DFT results

* RbPtF6 in R-3m, No. 166: PBEsol D(E) averaged from about 0.2 eV below to about 0.2 eV above E_F 1.505 states/eV per atom
* SrPtBr6 in R-3m, No. 166: HSE06+D3 calculated smallest direct gap 2.149 eV, directionally averaged hole effective mass (harmonic mean) 2.075 m_0
* GaAl5As6 in Pmm2, -1.2% biaxial strain in the (001) plane: PBEsol ΔE vs. the undeformed cell 2.339 meV per atom, average in-plane stress (σ_xx + σ_yy)/2 (tensile > 0) -1.358 GPa
* LaAgTiO4 in P4/nmm, No. 129, at p = 12 GPa: PBEsol cell volume per atom 12.0 Å3/atom; vs measured: LaAgTiO4 (P4/nmm) at ambient pressure: volume 13.31 Å³/atom (diffraction)
* Sc5Ag4Zn in P4/mmm, No. 123, uniaxially strained by -1.5% along [110]: PBEsol (remark: doubtful) ΔE vs. the undeformed cell 1.199 meV per atom
* Ba4CuAgSi6 in Fmm2, No. 42: r²SCAN Debye temperature derived from elastic moduli 328.0 K
* PbVS3 in Cmc2_1, No. 36, nonmagnetic calculation: PBEsol cell volume per atom 19.8 Å3/atom
* Ba2CdS3 in Pnma, No. 62: r²SCAN longest Cd bond length in the first coordination shell 2.576 angstrom
* C12H12CrO6 in R3, at 1 GPa: rVV10 (remark: without LO-TO splitting) top zone-centre optical mode 3166 cm-1
* GaAl4BSb6 in P3m1, No. 156: PET-OMAD-S (machine-learned potential) second-order elastic constant C44 26.00 GPa, Poisson's ratio (Hill) 0.275, Vickers hardness H_V from an empirical formula 4.347 GPa, v_L (polycrystal) 4.445 km s⁻¹, polycrystalline shear wave velocity 2.476 km s⁻¹, Debye temperature derived from elastic moduli 273.4 K
* Hf3Ti2S5Se5 in Cm, -2% biaxial strain in the (010) plane: HSE06+D3(BJ) calculated smallest direct gap 0.658 eV
* CrRh5 in P4/mmm, No. 123, uniaxially strained by +2.4% along [100]: r²SCAN cell volume per atom 13.5 Å3/atom
* Cd3S2Te in Cm, No. 8, chemically ordered, Imm2: Stillinger-Weber (force field) cell volume per atom 27.6 Å3/atom
* BaLiSeF in P4/nmm, No. 129: HSE06 calculated band gap 4.18 eV
* zinc tin phosphide (ZnSnP2) in Aem2, No. 39: GW (G₀W₀@PBEsol) calculated band gap 1.06 eV; vs measured: ZnSnP2 (I-42d): band gap 1.45 eV (298 K)
* W2SSe3 in P3m1, No. 156: r2SCAN+D3(BJ) second-order elastic constant C33 54.72 GPa, second-order elastic constant C44 17.58 GPa, Poisson's ratio (Hill) 0.207
* Mn6Al2BC in R-3m: PBEsol D(E) averaged from about 0.4 eV below to about 0.4 eV above E_F 0.869 states/eV per atom, spin polarization P close to the Fermi level -30.04 %, maximum local spin moment 1.805 μB
* Ni6CuAgIn4 in I4/mmm, No. 139, in the Ni6CuAgAl4 lattice: HSE06 D(E) averaged from about 0.4 eV below to about 0.4 eV above E_F 0.289 states/eV per atom
* Zn6SSe2Te3 in Pmm2: r²SCAN directionally averaged hole effective mass (harmonic mean) 0.264 m_0, Hill shear modulus 27.89 GPa, Hill Young's modulus E_H 72.10 GPa, Poisson's ratio (Hill) 0.292, v_L (polycrystal) 4.219 km s⁻¹
* ZrCo2Ga in Fm-3m, No. 225, in the ZrPd2Ga lattice: LDA magnetic moment per atom 0.25 μB per atom
* Mo2GaC MAX phase, uniaxially strained by +0.75% along [11-20]: optB86b-vdW D(E) averaged from about 0.2 eV below to about 0.2 eV above E_F 0.582 states/eV per atom
* Li8SnGeO8 in Amm2, No. 38, +1.5% [010]/[001] shear strain: PBEsol energy at which optical absorption first reaches 10 per micrometre 3.925 eV, optical reflectivity at a wavelength of 589 nm 9.550 %, n(589 nm) 1.895, k at 589 nm 0.000, n(193 nm) 2.143, k at 193 nm 0.492
* C8H5BrN4 in P-1, No. 2, at p = 3 GPa: r2SCAN+D3(BJ) unit cell dimension a 3.515 angstrom, b 9.393 angstrom, lattice constant c 11.14 angstrom, density ρ 2.259 g/cm^3, average nearest-neighbor distance 1.224 angstrom, average first-shell bond length around the Br site 1.882 angstrom
* Hf3Si2N in P-3m1: r²SCAN (remark: doubtful: it relaxed to a cell whose proportions differ from the given one's by over 8%) D(E) averaged from about 0.2 eV below to about 0.2 eV above E_F 0.529 states/eV per atom